Benchmark for C4H5N3O4S (P21/c)

### Volume
| source | value | notes |
|---|---|---|
| measured | 10.30 Å³/atom | 150 K, diffraction |
| r²SCAN+rVV10 | 9.85 Å³/atom | calculated |